Simulation summary

Compound, Space group, Method, Remark, Result, experiment
Cu2TeBr6, R-3, vdW-DF-cx, -, volume 26 Å³ per atom, -
CrN, I4/mmm, DFT-LDA, -, density of states within about 0.4 eV of the Fermi level 0.856 states/eV per atom; largest spin moment on one atom 1.860 μB, "CrN (orthorhombic antiferromagnetic, Pnma): ordered moment = 2.36 μB (for Cr, neutron diffraction)"
Au2SnSb, P4/mmm, optB88-vdW, -, bulk modulus 75 GPa, -
Nb2PdTe4, C2/m, PET-MAD-S 1.6 (machine-learned potential), without LO-TO splitting, top optical phonon 246 cm⁻¹, -